## Cu7Al (Fm-3m), on the lattice of Rh7Al
PET-OMat-S (machine-learned potential) results
lowest q = 0 optical phonon frequency ν$_{opt}$ (minus sign if imaginary): 78.66 cm-1

## Ga2O3 (Pbcn), +1% biaxial strain in the (100) plane
PBEsol results
remark: without LO-TO splitting
highest-frequency Γ mode without LO–TO splitting: 692 cm-1
lab value: Ga2O3 (C2/m): highest zone-centre phonon 767 cm⁻¹ (at room temperature, by Raman scattering, on a single crystal)

## Ru1 V5 (Cmmm), biaxially strained by +1.5% in the (100) plane
PET-OMAD-S (machine-learned potential) results
E(ε) − E(0): 4.485 meV/atom
avg. in-plane stress (+ = tension): 3.645 GPa

## niobium arsenide (P$\bar{6}$m2)
mBEEF results
volume: 17 Å³ per atom
lab value: NbAs (I41md): volume 17.39 Å³/atom (diffraction)

## O8 Pb1 Si1 Sn2 (Cmm2)
PET-OMAD-S (machine-learned potential) results
volume: 11 Å³ per atom

## AsSb3STe5 (R3m)
LDA results
formation enthalpy: -0.1 eV atom⁻¹

## As1 Ca2 P1 S6 (R3), ε$_{biax}$ = +1% in the (0001) plane, all other strains zero
LDA results
calculated energy band gap: 2.1 eV

## Ag2 Ge1 Se1 Te3 Zn1 (Cm)
HSE06 results
volume: 29 Å³ per atom

## Ti4GaSn (P-6m2)
HSE12s results
c$_{33}$: 278.6 GPa
c$_{44}$: 73.05 GPa
polycrystalline Poisson's ratio ν (Hill average): 0.262
isotropic aggregate V$_{P}$: 6.151 km/s
polycrystalline transverse sound velocity: 3.492 km/s
Debye temperature from elastic constants: 449.8 K

## O3 Pt1 Sr1 (P6$_{3}$mc), in the SrNiO$_{3}$ lattice
PET-MAD-S 1.6 (machine-learned potential) results
lowest q = 0 optical phonon frequency ν$_{opt}$ (minus sign if imaginary): -32.11 cm-1

## Nb1 Ti2 Zn1 (Fm$\bar{3}$m)
r2SCAN results
ρ(300 K): 53 μΩ cm

## Bi3 In1 Se6 (R3m)
PET-OMAD-S+D3(BJ) (machine-learned potential) results
lowest q = 0 optical phonon frequency ν$_{opt}$ (minus sign if imaginary): 26.61 cm-1

## Bi2 Ca1 O1 S3 (Cm)
SevenNet-l3i5 (machine-learned potential) results
remark: without LO-TO splitting
highest-frequency Γ mode without LO–TO splitting: 361 cm-1

## magnesium tungsten oxide (P2$_{1}$/c)
r2SCAN results
remark: doubtful: two programs disagree under PBEsol
m$_{e}$*: 3.07 m₀

## RbBr2 (I4/mmm)
PET-OMAD-S (machine-learned potential) results
lowest q = 0 optical phonon frequency ν$_{opt}$ (minus sign if imaginary): 15.10 cm-1

## B6 Ti2 Zr1 (R$\bar{3}$m)
PET-OMat-S (machine-learned potential) results
c$_{44}$: 240.2 GPa
polycrystalline Poisson's ratio ν (Hill average): 0.132
isotropic aggregate V$_{P}$: 10.32 km/s
polycrystalline transverse sound velocity: 6.721 km/s
Debye temperature from elastic constants: 1047 K

## Cs1 F5 Ga1 Rb1 (Pmmm)
r2SCAN+D4 results
formation enthalpy: -3.1 eV atom⁻¹

## Cs1 F6 Fr1 Pb2 (Fm$\bar{3}$m), biaxially strained by -1.6% in the (111) plane
r2SCAN results
E(ε) − E(0): 1.835 meV/atom
avg. in-plane stress (+ = tension): -0.804 GPa

## Hf3BN2 (Immm), -2.25% biaxial strain in the (001) plane
WC results
calculated energy band gap: 0.0 eV

## barium monoferrite (BaFe2S4) (I4/m)
SevenNet-l3i5 (machine-learned potential) results
remark: without LO-TO splitting
highest-frequency Γ mode without LO–TO splitting: 426 cm-1

## RbKNaP (P63mc)
HSE06 results
volume: 32 Å³ per atom

## CdMg4SeTe4 (I4/mmm), at 4 GPa
r2SCAN results
volume: 24 Å³ per atom

## InN (F-43m)
r2SCAN results
volume: 16 Å³ per atom
lab value: InN (P63mc): volume 15.39 Å³/atom (diffraction)

## As2 Ga4 N1 Sb1 (I$\bar{4}$2m), P = 0.5 GPa
PBEsol results
lowest q = 0 optical phonon frequency ν$_{opt}$ (minus sign if imaginary): 74.24 cm-1

## BaSrCa2Au4Zn4 (C2/m)
PET-MAD-S 1.6 (machine-learned potential) results
volume: 24 Å³ per atom

## In3 Ir2 (P$\bar{3}$m1)
MACE-MPA-0 (machine-learned potential) results
remark: without LO-TO splitting
highest-frequency Γ mode without LO–TO splitting: 168 cm-1

## Ag1 Cd1 La1 Sb2 (P3m1)
HSE06 results
calculated E$_{g}$ (direct): 0.987 eV

## Al1 O6 Sn2 Ta1 (R$\bar{3}$), in the Pb$_{2}$AlTaO$_{6}$ lattice
PBEsol results
average nearest-neighbor distance: 2.068 angstrom
⟨d$_{NN}$⟩ (Sn site, 12-fold coordination): 2.773 angstrom

## Cd4 S1 Se2 Te1 (P$\bar{4}$m2)
PBEsol results
calculated E$_{g}$ (direct): 0.422 eV

## Al2 Fe3 Ge1 (P$\bar{3}$m1)
PBEsol results
remark: without LO-TO splitting
highest-frequency Γ mode without LO–TO splitting: 384 cm-1

## Al3 Cu1 P2 Se2 (P$\bar{4}$m2)
r2SCAN results
formation enthalpy: -0.7 eV atom⁻¹

## Br2 Cl1 Fr1 Mn1 (Cmcm)
DD-PBE0 results
remark: not the ground state
max. atomic spin moment m$_{s}$: 4.620 Bohr magnetons